Calculated properties

Crystal; Symmetry; Case; Method; Remark; Result; lab value
rhombohedral AlInO3 (aluminum indium oxide); R3c, #161; -; WC; -; mean electron effective mass 0.29 m_e; -
triclinic ordered Si2.25Ge0.75N4; P1, #1; neutral N vacancy (V_N) (site 6 of 16), vs. pure elements, 28 atoms/cell; DFT (PBEsol); doubtful: it includes the strain energy of another functional's geometry; formation energy 4.03 eV; -
monoclinic TiSn3Se8 (titanium tin selenide); P2/m, #10; -; r2SCAN+rVV10; -; density of states within about 0.4 eV of the Fermi level 0.256 states/eV per atom; -
marcasite-type OsP2; Pnnm; neutral H interstitial, 24-atom cell; DFT (PBE); -; "calculated widest gap near the Fermi level 0.754 eV; calculated gap between filled and empty levels 0.000 eV"; undoped OsP2 (Pnnm): optical gap = 1.2 eV (ceramic, 298 K, approximate, sintered sample, diffuse reflectance)
Cs3P2Br7Cl2; Cm; -; HSE06@PBE; -; calculated band gap 2.50 eV; -
wurtzite aluminum arsenide; -; -; MS2; -; "calculated widest gap near the Fermi level 2.107 eV; calculated gap between filled and empty levels 2.107 eV"; AlAs (F-43m): band gap = 2.16 eV (approximate)
hexagonal NbWTe4 (niobium tungsten telluride); P-6m2, #187; neutral Te vacancy (V_Te) (next to 3 Nb), supercell of 24 atoms; DFT-LDA; -; density of states within about 0.4 eV of the Fermi level 0.277 states/eV per atom; -
orthorhombic Zr2TiC3 (zirconium titanium carbide); Immm, #71; -; TPSS; doubtful: it includes the strain energy of another functional's geometry; formation energy -0.97 eV/atom; -
TaMo3N4; C2/m; W substituting for Mo (site 1 of 2), 16.7% W; DFT (PBEsol); -; density of states within about 0.4 eV of the Fermi level 0.422 states/eV per atom; -
cubic MnCoAlSi (manganese cobalt aluminum silicide); F-43m, #216; (110) surface, 5.9 Å thick film; DFT (PBEsol); doubtful; surface energy 2.35 J/m2; -
FeB-type TiSi; Pnma; (100) surface, 6.5 Å film; DFT (PBE); doubtful: it includes the strain energy of another functional's geometry; surface energy 2.34 J/m2; -
1T-tantalum disulfide; -; sheet, number of layers: 1; LDA (VWN); -; density of states within about 0.2 eV of the Fermi level 0.504 states/eV per atom; -
SrFe2As2; I4/mmm; (101) surface, 7.5 Å film; DFT (PBE); doubtful; density of states within about 0.2 eV of the Fermi level 0.867 states/eV per atom; -
monoclinic NiNbO4 (nickel niobium oxide); P2/c, #13; (001) surface, 7.5 Å thick film; HSE06 hybrid DFT; -; net magnetic moment 0.17 μB/atom; -
GaAlO3; R3c; -; r2SCAN meta-GGA; -; "calculated widest gap near the Fermi level 4.986 eV; calculated gap between filled and empty levels 4.986 eV"; GaAlO3 (alloy, R-3c): band gap = 6.45 eV (film, XPS energy-loss onset)
monoclinic ordered Sn0.25Si0.75O2; P2, #3; -; r2SCAN meta-GGA; -; "density 5.302 g/cm³; mean distance to the nearest neighbour 1.777 Å; lattice constant a 4.259 Å; lattice constant b 5.200 Å; lattice constant c 4.683 Å; β of the conventional cell 92.06 °"; -
SnGeO4; P21/c; (001) surface, 7.4 Å film; DFT (PBEsol); -; surface energy 1.50 J/m2; -
monoclinic ordered Si0.5Ge0.5; P2_1/m, #11; neutral Si-on-Ge antisite defect (Si_Ge) (next to 1 Ge and 3 Si), Ge-rich limit, 64-atom supercell under +2% (001) biaxial strain ({110} of the parent cubic lattice); PET-OMat-S (machine-learned potential); -; formation energy -0.02 eV; -
monoclinic Li3AlGa2O6 (lithium aluminum gallium oxide); C2/m, #12; -; revPBE; -; volume 9.1 Å³/atom; -
orthorhombic ordered InSe0.5S0.5 (100) surface; Pmn2_1, #31; 6.1 Å thick film; DFT (PBE); -; calculated smallest direct gap 0.710 eV; -
2H-copper indium oxide; P6_3/mmc, #194; neutral Cu vacancy (V_Cu), vs. pure elements, 32 atoms/cell; SevenNet-0 (machine-learned potential); -; formation energy 1.01 eV; -
trigonal CoCuSn2 intermetallic; P-3m1, #164; -; r2SCAN meta-GGA; -; "density of states within about 0.2 eV of the Fermi level 0.587 states/eV per atom; mean Fermi velocity 5.903 10⁵ m/s"; -
monoclinic Ga4SnO8 (gallium tin oxide); C2/m, #12; -; DFT (PBEsol); -; bulk modulus 154 GPa; -
AuYS2; P3m1; (11-20) surface, 8.8 Å film; DFT (PBE); doubtful: the cells may differ in a second way, such as a distortion that only some of them made, so their differences needn't come from the stated change; calculated smallest direct gap 0.837 eV; -
tetragonal ordered K0.4Na0.6Cl (100) surface; I4/mmm, #139; 4.2 Å thick film; r2SCAN meta-GGA; -; electron affinity 1.21 eV; -
RhNiAl2; P4/mmm; -; PET-OMat-S (machine-learned potential); -; formation energy -0.85 eV/atom; -
rhombohedral FeBiLaScO6; R3, #146; neutral O vacancy (V_O) (4-fold site), supercell of 30 atoms; r2SCAN+rVV10; not the ground state; "net spin moment of the cell 13 μB; largest spin moment on one atom 3.708 μB"; -
Sc4AlInN6; Cm; -; MACE-MPA-0 (machine-learned potential); -; formation energy -1.41 eV/atom; -
trigonal ordered Ge1.5Si1.5C; P3m1, #156; Ga at the Si position (Ga_Si) (site 2 of 3), 1 out of 12; GFN1-xTB (tight binding); -; density of states within about 0.4 eV of the Fermi level 0.147 states/eV per atom; -
rhombohedral SnHgCO; R3m, #160; neutral C vacancy (V_C), supercell of 64 atoms; HSE06 hybrid DFT; -; "calculated widest gap near the Fermi level 0.560 eV; calculated gap between filled and empty levels 0.183 eV"; -
rhombohedral ZnAl intermetallic; R-3m, #166; (11-20) surface, 7.2 Å thick film; PBE+D3; -; work function 3.90 eV; -
rock-salt zinc oxide (001) surface; Fm-3m, #225; 6.5 Å thick film; DFT (PBE); -; surface energy 0.61 J/m2; -